Simulation summary

Task: estimate the HSE06 result for Ga5P3Sb2 (I-4m2) (cell parameters taken from Al5P3Sb2).
Answer: calculated minimum direct band gap 0.997 eV

Q: What does HSE06 give for Sc2GaAl3P6 (P31m) (remark: doubtful)?
A: The mh* (harmonic average over directions) is 3.033 m₀.

Task: estimate the r²SCAN+D3(BJ)-ATM result for In4Se5S (Cm).
Answer: cell volume per atom 25.7 Å3/atom

Task: estimate the HSE06 result for BaAs2InS4 (I222) (on the lattice of BaAu2InS4).
Answer: calculated band gap Eg 0.00 eV

Task: estimate the SevenNet-0 (machine-learned potential) result for ZrAg3F7 (Cm).
Answer: B0 22 GPa

Task: estimate the PET-OMAD-S (machine-learned potential) result for HfSc2MgN4 (P2/m).
Answer: formation energy per atom -1.84 eV/atom

In experiments on NiSi (Pnma), the volume is 12.09 Å³/atom (diffraction).
Q: What does AM05 give for orthorhombic NiSi (Pnma)?
A: The cell volume per atom is 11.7 Å3/atom.

Task: estimate the HSE06 result for ZnNb2C (P63/mmc) (remark: without LO-TO splitting).
Answer: highest-frequency Γ mode without LO–TO splitting 677 cm^-1

Task: estimate the MACE-MPA-0 (machine-learned potential) result for MnGa (P213) (at 15 GPa) (remark: without LO-TO splitting).
Answer: highest-frequency Γ mode without LO–TO splitting 291 cm^-1

Q: What does PET-OMat-S (machine-learned potential) give for LiHSe (Cc) (uniaxial ε_[001] = +1.6%, ε⊥ = 0) (remark: doubtful: a control may not isolate what it is meant to, or may not be quite as described)?
A: The E_strain is 0.509 meV atom⁻¹ and the axial stress under uniaxial loading (tensile positive) is 0.498 GPa.

Task: estimate the rVV10 result for Al2Ti (P21/m) (cell parameters taken from NiAl2).
Answer: calculated band gap Eg 0.00 eV

Q: What does HSE06 give for ZrCaN2 (R-3m) (at p = 8 GPa)?
A: The calculated band gap Eg is 1.32 eV.

Q: What does HSE06 give for Hg2Zn3Se4Te (R3m) (at 6 GPa)?
A: The calculated band gap Eg is 0.78 eV.

Task: estimate the optB86b-vdW result for SnAlW3Nb3 (R3).
Answer: cell volume per atom 17.0 Å3/atom

Q: What does HSE12s give for InB3N3P (R3m)?
A: The electron effective mass is 0.47 m₀.

Task: estimate the HSE06 result for NaCs3S (Pm-3m).
Answer: calculated band gap Eg 0.61 eV

Q: What does LDA give for AlGeSe (R-3m)?
A: The cell volume per atom is 23.6 Å3/atom.

Q: What does PET-MAD-S 1.6 (machine-learned potential) give for In3Al2N4Sb (R3m)?
A: The lowest zone-center optical phonon frequency (negative if imaginary) is 24.45 cm^-1.

Q: What does r²SCAN+rVV10 give for Ge2S3 (R-3) (uniaxial [0001] strain of +2%)?
A: The cell volume per atom is 21.6 Å3/atom.

Task: estimate the PET-OMAD-S (machine-learned potential) result for TiHfO4 (I41/amd).
Answer: elastic constant C44 22.57 GPa, ν (Hill average) 0.387, isotropic aggregate VP 6.298 km/s, polycrystalline transverse sound velocity 2.700 km/s and θD from elastic constants 397.1 K

Task: estimate the PBEsol result for Al2GaBP4 (Pmm2) (at p = 1.5 GPa).
Answer: cell volume per atom 17.6 Å3/atom

Experimentally, ScNbO4 (monoclinic wolframite-type, P2/c) has a band gap of 4.8 eV (powder, UV-vis diffuse reflectance).
Task: estimate the optB88-vdW result for ScNbO4 (C2/m).
Answer: calculated minimum direct band gap 3.697 eV

Task: estimate the PBEsol result for Al2Be2Si2P5N (P1).
Answer: lowest zone-center optical phonon frequency (negative if imaginary) 116.7 cm^-1

Task: estimate the r2SCAN result for Sn8RhRu3 (P422) (+2% equibiaxial strain in (100)).
Answer: cell volume per atom 20.1 Å3/atom